Simulation summary

CuPt-ordered Ga0.5Al0.5As (space group R3m, No. 160) | GGA-PBE | shear modulus (Hill average): 40.22 GPa | Young's modulus (Hill average): 99.85 GPa | Poisson's ratio (Hill average): 0.241 | Vickers hardness (empirical estimate): 6.073 GPa | longitudinal speed of sound in a polycrystal: 5.220 km/s
hexagonal RhTe (rhodium monotelluride) (space group P6_3/mmc, No. 194) | GGA-PBE | volume: 21.0 Å³ per atom; vs measured: volume = 19.51 Å³/atom (diffraction)
β-trisilicon tetranitride (space group P6_3/m, No. 176), -1.2% biaxial strain parallel to (0001) | non-SCC DFTB (tight binding) | energy relative to the unstrained cell: 5.910 meV/atom | mean in-plane stress, positive in tension: -7.645 GPa
3C-SiC (space group F-43m), +2% uniaxial strain along [001], other dimensions held | Tersoff (force field) | energy relative to the unstrained cell: 5.390 meV/atom | uniaxial stress, positive in tension: 8.477 GPa
orthorhombic Y3CoGa10 (space group Pmmm, No. 47) | GGA-PBE | largest spin moment on one atom: 0.000 μB
Pb2SSe, sheet, +2% biaxial strain in its plane | PET-MAD-S 1.6 (machine-learned potential) | energy relative to the unstrained cell: 5.748 meV/atom | mean in-plane stress, positive in tension: 0.920 N/m
hexagonal ordered InSe0.5S0.5 (space group P-6m2, No. 187), at p = 1.5 GPa | PET-MAD-S 1.6+D3(BJ) (machine-learned potential) | volume: 26.6 Å³ per atom
tetragonal RbGeBr2I (space group P4/mmm, No. 123) | PET-MAD-S 1.6 (machine-learned potential) | volume: 35.8 Å³ per atom